WMoSi4 (C2/m), (100) surface, 8.1 Å film / DFT-PBE (remark: doubtful: it includes the strain energy of another functional's geometry) / surface energy γ 2.4 J m⁻²
delafossite CuInO2 (R-3m), Ge substituting for In, 1 in 7 / DFT-PBEsol (remark: doubtful: it includes the strain energy of another functional's geometry) / energy of substitution 0.5 eV
γ-GaSe / HSE06@PBE / theoretical electronic band gap 1.7 eV; vs measured: band gap 2.0 eV
Mo₃TlTe₃ (0001) (P6₃/m), film 9.2 angstroms in thickness / DFT-PBE / surface energy γ 0.7 J m⁻²